Calculated properties

* rock-salt potassium chloride [Fm-3m]: revPBE+D3 volume 31.6 Å³/atom; vs observed: volume = 31.08 Å³/atom (298 K, diffraction)